Simulation summary

compound & symmetry & case & observed & theory & remark & computed E$_{g}$^dir [eV] \\
\hline
Be2SnGeP4 & I-4 & - & - & WC & - & 1.085 \\
Tl2YbCl4 & I4/mmm & - & - & r²SCAN+SOC & doubtful: the gap is so narrow that the bands may be crossed or inverted & 0.056 \\
orthorhombic BaSi$_{6}$N$_{8}$O & Imm2, orthorhombic & under an applied pressure of 3 GPa & - & B3LYP & - & 6.188 \\
BSe & R-3m & - & - & rev-vdW-DF2 & - & 2.929 \\
orthorhombic GaInPSb & Pmm2, orthorhombic & - & - & HSE12 & - & 0.569 \\
BeCN2 & I-4m2 & at 2.5 GPa & - & GW (G₀W₀@HSE06) & - & 6.777 \\
monoclinic Si$_{2}$SnGe & Cc, monoclinic & -1% uniaxial strain parallel to [001] & - & PBEsol & - & 0.415 \\
galena (lead sulphide) & Fm$\bar{3}$m, cubic & uniaxial [110] strain of +1%, laterally clamped & unstrained PbS (rocksalt, Fm-3m): smallest direct gap = 0.41 eV (300 K, direct) & MGGAC & - & 0.781 \\
Ca3BBiO3 & P63/mmc & on the lattice of Ca3BSbO3 & - & RS-DDH & - & 3.013 \\
tetragonal lead titanium oxide & P4mm, tetragonal & strained +2.4% in shear between [100] and [001] & - & r²SCAN & - & 2.929 \\
orthorhombic IrAsTe & Pmn2$_{1}$, orthorhombic & - & - & HSE06 & - & 1.909 \\
monoclinic GaIn$_{2}$P$_{2}$Sb & Cm, monoclinic & - & - & HSE12+SOC & - & 0.778 \\
rhombohedral AlSc$_{2}$YN$_{4}$ & R$\bar{3}$m, rhombohedral & (10$\bar{1}$0) plane strained biaxially by -0.8% & - & WC & doubtful: the gap is so narrow that the bands may be crossed or inverted & 1.155 \\
rhombohedral gallium(II) selenide & R$\bar{3}$m, rhombohedral & with the lattice vectors of GaS & unstrained GaSe (P-6m2): smallest direct gap = 2.13 eV (10 K, quoted from Cingolani 1988) & HSE06+D3(BJ) & - & 2.609 \\
MgCd2O3 & P-3m1 & +1.5% biaxial strain in the (0001) plane & - & M08-HX & - & 5.288 \\
rhombohedral Zn$_{5}$Cd$_{2}$O$_{7}$ & R3m, rhombohedral & with the lattice vectors of Mg$_{2}$Zn$_{5}$O$_{7}$ & - & HSE06 & - & 1.208 \\